First-principles data

Compound	Symmetry	System	Theory	Volume [Å³/atom]	experiment
NaCl-type SnSe	-	-	r²SCAN+rVV10	27	volume 27.27 Å³/atom (diffraction)
Sc6CAs2	P21/c	-	r²SCAN	20	-
Cu₂CdSnTe₂Se₂	C2	-	HSE06	28	-
CaCuN	P4/mmm	-	r²SCAN+rVV10	15	-
Ti₄CuN₂	Cmcm	-	r²SCAN	12	-
V₂NiAs₃	C2/m	-	r²SCAN	15	-
Hf₂NbTe₂	I4/mmm	-	r²SCAN+D4	24	-
Pd₄Sn	I4/m	-	r²SCAN	16	-
Pb₃Zn₂O₈	C2/m	-	r²SCAN	13	-
Sr8Sc4Ga4O19	Cm	-	r²SCAN	14	-
YC	Fm-3m	-	r²SCAN	16	-
BiScSe₃	Pnma	-	r²SCAN+rVV10	26	-
Ag3VO4	C2/c	-	HSE06	15	volume 14.55 Å³/atom (153 K, diffraction)
Sr3Hf2O7	Ccce	-	r²SCAN	15	-
Be5Te3Se2	I-4m2	-	r²SCAN	20	-
ScNiB₄	Pbam	-	r²SCAN	9	volume 8.84 Å³/atom (diffraction)
Cd2ZnS3	Cmc21	-	r²SCAN+rVV10	23	-
post-spinel CaV₂O₄	-	-	r²SCAN	10	volume 10.54 Å³/atom (diffraction)
Li₃Ba₃Ag₂	Cmcm	-	r²SCAN+rVV10	33	-
LiMg₃Pb₂	Ibam	-	r²SCAN	24	-
Mg₆NiRh₅	Immm	-	r²SCAN	15	-
Ba2Zr7O16	R-3	-	HSE06	13	-
BaSb2O(BO3)2	P21/m	no spin	r²SCAN	17	-
B20 CoSi	-	-	r²SCAN-L	11	-
ordered Ga₀.₅Al₀.₅P	P-4m2	-	r²SCAN	20	-
YIrAl	Pnma	-	r²SCAN	19	-
Ga₂BiAs	I-42d	-	HSE06+D3	26	-
Ge₂Te₃	C2	-	r²SCAN	36	-
Sb4Te3S3	R3m	-	HSE06+D3	26	-
Sr₂RuN₂	I4/mmm	-	r²SCAN	19	-
Li8CaZn4	I4/mmm	-	r²SCAN	18	-
ordered Mg₀.₇₅Cd₀.₂₅O	Pmn2₁	-	r²SCAN	13	-